Calculated properties

## SrTe (P63/mmc), (10-10) surface, 11.9 Å film
HSE06 results
EA: 3.02 eV
experimental value: SrTe (Fm-3m): electron affinity = 2.4 eV (temperature dependence of conductivity and thermionic emission)

## cubic MgSc$_{3}$S (Pm-3m, cubic)
HISS results
near-Fermi-level density of states (DOS, window half-width ≈ 0.4 eV): 0.551 states/eV per atom

## BaCuSeF (P4/nmm), (100) surface, 6.2 Å film
PBEsol results
γ$_{surf}$: 0.52 J/m^2

## tetragonal TaPt$_{4}$Zn$_{3}$ (P4/mmm, tetragonal), neutral Pt vacancy (V$_{Pt}$) (next to 4 Pt, 4 Ta and 4 Zn), 32-atom cell
OFR2 results
near-Fermi-level density of states (DOS, window half-width ≈ 0.4 eV): 0.372 states/eV per atom

## BaPt3Cu2 (P6/mmm), neutral H interstitial, 36-atom cell
r²SCAN+SOC results
near-Fermi-level density of states (DOS, window half-width ≈ 0.4 eV): 0.464 states/eV per atom

## Cu3Al (P3m1), (11-20) surface, 6.6 Å film
r2SCAN results
vacuum work function: 4.38 eV

## V2MoAu (P4/mmm), Hg substituting for Au, 1 in 8
HSE06 results
near-Fermi-level density of states (DOS, window half-width ≈ 0.4 eV): 0.785 states/eV per atom

## rhombohedral Mn$_{3}$Ga$_{4}$ (R-3m, rhombohedral)
PET-OMat-S (machine-learned potential) results
V/N: 14.8 Å3/atom

## triclinic BiTe$_{2}$Br$_{4}$ (P-1, triclinic)
LDA results
computed energy band gap: 1.10 eV

## monoclinic CuSnSbSe$_{3}$(010) surface (P2$_{1}$/m, monoclinic), 4.0 Å film
HSE06 results
EA: 4.05 eV

## monoclinic GeSiC (Cm, monoclinic), P-for-C substitution (P$_{C}$) (site 1 of 2), 1 in 12
optPBE-vdW results
near-Fermi-level density of states (DOS, window half-width ≈ 0.4 eV): 0.131 states/eV per atom

## Hf4Se7Te (P3m1), neutral Se vacancy (site 7 of 7), 36-atom cell, from the pure elements
r²SCAN+D3(BJ) results
defect formation energy: 4.19 eV

## tetragonal Rb$_{3}$PdF$_{5}$ (P4/mbm, tetragonal), Br-for-F substitution (Br$_{F}$) (next to 4 Rb), 1 in 20
HSE06 results
computed largest gap near E$_{F}$: 4.321 eV
computed energy of the lowest unoccupied state relative to the highest occupied state: 4.321 eV

## tetragonal La$_{2}$Ir$_{3}$PdAl$_{4}$ (P-4m2, tetragonal)
r²SCAN+SOC results
near-Fermi-level density of states (DOS, window half-width ≈ 0.4 eV): 0.595 states/eV per atom

## ditin trisulfide, neutral S vacancy (V$_{S}$) (4-fold site) in a sheet, 30-atom cell
HSE06 results
vertical distance between the top and bottom atoms: 3.811 Å
mean radial shift ⟨Δr⟩ of the defect's first neighbours (negative if inward): -0.137 Å
maximum host-atom displacement: 0.345 Å

## NiAs-type aluminum monophosphide
M06-SX results
near-Fermi-level density of states (DOS, window half-width ≈ 0.4 eV): 0.095 states/eV per atom

## tetragonal Mn$_{2}$NiAl$_{3}$ (P4/mmm, tetragonal)
PBEsol results
frequency of the lowest Γ-point optical mode (negative values denote imaginary frequencies): 147.2 cm⁻¹

## Ni2InSn3 (P42/mcm)
HSE06 results
V/N: 19.7 Å3/atom

## rhombohedral Y$_{8}$GaSe$_{4}$S$_{3}$ (R-3m, rhombohedral), Cl-for-Se substitution (Cl$_{Se}$) (site 2 of 2), 1 in 8
HSE06 results
energy of substitution: 1.19 eV

## monoclinic In$_{4}$AlP$_{3}$As$_{2}$ (Cm, monoclinic), Ge-for-As substitution (Ge$_{As}$), 1 in 6
r²SCAN+SOC results
computed largest gap near E$_{F}$: 0.782 eV
computed energy of the lowest unoccupied state relative to the highest occupied state: 0.000 eV

## cubic Ni$_{3}$CuAl$_{4}$ (Im-3m, cubic), neutral Al antisite on the Cu site (Al$_{Cu}$), 32-atom cell, from the pure elements
r2SCAN results
defect formation energy: 1.03 eV

## Cr3C (Pnma), (001) surface, 4.5 Å film
PBEsol results
γ$_{surf}$: 3.26 J/m^2

## tetragonal Fe$_{3}$CoNi$_{12}$ (P4/mmm, tetragonal), Cu-for-Ni substitution (Cu$_{Ni}$) (site 1 of 5), 8.33% Cu
r2SCAN results
remark: doubtful
length of lattice vector c: 13.90 Å

## tetragonal Ti$_{4}$CoZn$_{3}$(110) surface (P4/mmm, tetragonal), 4.3 Å film
HSE06 results
computed energy band gap: 0.00 eV

## tetragonal TiGaAl (I4$_{1}$/amd, tetragonal), Zr-for-Ti substitution (Zr$_{Ti}$), 1 in 8
r2SCAN results
near-Fermi-level density of states (DOS, window half-width ≈ 0.4 eV): 0.402 states/eV per atom

## cubic ScHfRhCo (F-43m, cubic)
HSE06 results
remark: doubtful: it includes the strain energy of another functional's geometry
ΔE$_{f}$: -0.86 eV per atom

## tetragonal Sr$_{2}$Pt$_{4}$PdGa$_{3}$ (P-4m2, tetragonal)
mBEEF results
near-Fermi-level density of states (DOS, window half-width ≈ 0.4 eV): 0.436 states/eV per atom

## SrHfZr2N4 (R3m), neutral Sr vacancy, 32-atom cell
PBEsol results
near-Fermi-level density of states (DOS, window half-width ≈ 0.4 eV): 0.220 states/eV per atom

## Sc5SbTe5 (P-1), neutral Te vacancy (site 1 of 3), 33-atom cell
r2SCAN results
mean radial shift ⟨Δr⟩ of the defect's first neighbours (negative if inward): 0.347 Å
maximum host-atom displacement: 0.363 Å

## HfNbMnCo (F-43m)
optB88-vdW results
net magnetization: 0.24 Bohr magnetons per atom

## B3P2N (Cmcm)
GFN1-xTB (tight binding) results
remark: doubtful: the cell and its end members may not have kept one structure
mixing energy relative to BN and BP in the P63/mmc structure: 90.03 meV per atom

## CoPt3Ni2 (Cmmm), (010) surface, 17.0 Å film
PBEsol results
average nearest-neighbor distance ⟨d$_{NN}$⟩: 2.575 Å
film thickness t from the outermost nuclear positions: 15.11 Å
smallest interatomic separation: 2.546 Å